Calculated properties

RuCoAl2(110) in #123 (6.2 Å slab) was studied in PET-OMat-S (machine-learned potential), where its E_surf equals 2.1 J/m^2. Within PBEsol, 2H-CuScO2 in #194 is found to have a theoretical Eg (direct) of 2.340 eV. When CuScO2 (3-layer polytype, R-3m) is measured, the optical gap is 3.88 eV (powder, UV-vis absorption spectra). Cs2CdCl3F in #107 was studied in PBE, where its volume equals 33 Å3/atom. Within r²SCAN, Ga2AlPAs2(100) in #119 (4.0 Å slab) (remark: doubtful: it includes the strain energy of another functional's geometry) is found to have an E_surf of 0.7 J/m^2.